Computed values

Within EAM (force field), Al3 Pt2 (#164) (+1% [11-20] uniaxial strain) (remark: doubtful: it relaxed to a cell whose proportions differ from the given one's by over 8%) is found to have a volume of 16.4 Å³ per atom.
Within GGA-PBEsol, Ca1 F6 Ni1 (#148) (ε_biax = +3.6% in the (11-20) plane) is found to have a volume of 13.3 Å³ per atom.
tellurite (TeO2) was studied in PET-OMat-S+D3(BJ) (machine-learned potential), where its volume equals 15.2 Å³ per atom. When it is measured, the volume is 15.36 Å³/atom (diffraction).
Within r²SCAN, O6 Ti2 W1 (#162) is found to have a volume of 10.5 Å³ per atom.
Within GGA-PBEsol, Cu1 La1 Se2 (#194) is found to have a volume of 32.6 Å³ per atom. When Cu1 La1 Se2 (P21/c) is measured, the volume is 23.06 Å³/atom (diffraction).
In6 S7 (#11) (ε_biax = +1.5% in the (001) plane) was studied in GGA-PBEsol, where its volume equals 22.9 Å³ per atom. In experiments on unstrained In6 S7 (P21/m), the volume is 22.86 Å³/atom (diffraction).
Within SevenNet-0 (machine-learned potential), N1 Ni6 Zn2 (#123) is found to have a volume of 11.0 Å³ per atom.
N5 Ti4 (#12) was studied in GGA-PBEsol, where its volume equals 10.1 Å³ per atom.
C11H24Cl6Ga2Te2 (#2) was studied in PET-MAD-S 1.6+D3(BJ) (machine-learned potential), where its volume equals 13.1 Å³ per atom.
As4 B3 In4 P3 (#160) (at 4.5 GPa) was studied in GGA-PBEsol, where its volume equals 19.4 Å³ per atom.
Within HSE, Ag1 Ga1 Pd1 Zn1 (#216) is found to have a volume of 15.3 Å³ per atom.
Al1 Co2 Ga1 Mn2 Ti2 (#115) was studied in GGA-PBEsol, where its volume equals 12.1 Å³ per atom.
Within MS2, Bi1 Se3 Te1 (#11) (at 6 GPa) is found to have a volume of 24.9 Å³ per atom.
S1 Se9 Zr5 (#156) (at 1.5 GPa) was studied in r2SCAN+D3(BJ), where its volume equals 24.2 Å³ per atom.
Within LDA, Cs2 O8 S2 Sr1 (#166) is found to have a volume of 15.1 Å³ per atom.
Within PET-OMat-S (machine-learned potential), Ge4 Si3 (#12) is found to have a volume of 22.2 Å³ per atom.
Within r²SCAN, α-Y2Si2O7 (P-1) (-1% uniaxial strain along [001]) is found to have a volume of 11.9 Å³ per atom. Experiment gives unstrained Y2Si2O7 (P-1) a volume of 11.89 Å³/atom (diffraction).
Ag2 Ni1 Pd9 (#123) (ε_biax = -3% in the (001) plane) was studied in GGA-PBEsol, where its volume equals 14.3 Å³ per atom.
O3 S1 (#14) (+2% [001] uniaxial strain) was studied in r2SCAN+D3(BJ), where its volume equals 12.8 Å³ per atom. When unstrained O3 S1 (P21/c) is measured, the volume is 13.78 Å³/atom (diffraction).
Within MEAM (force field), TiCo8 (I4/mmm) (-1.6% uniaxial strain along [001]) is found to have a volume of 11.3 Å³ per atom.
cubic perovskite CaVO3 was studied in r²SCAN, where its volume equals 10.8 Å³ per atom.
Within HISS, Cr7 V1 (#139) (at 6 GPa) is found to have a volume of 11.0 Å³ per atom.
Within GGA-PBEsol, C1 Si4 (#44) (ε_biax = +3% in the (001) plane) is found to have a volume of 16.0 Å³ per atom.
Within r2SCAN-L, Pb7 Se8 Sn1 (#225) (ε_biax = +0.5% in the (001) plane) is found to have a volume of 29.7 Å³ per atom.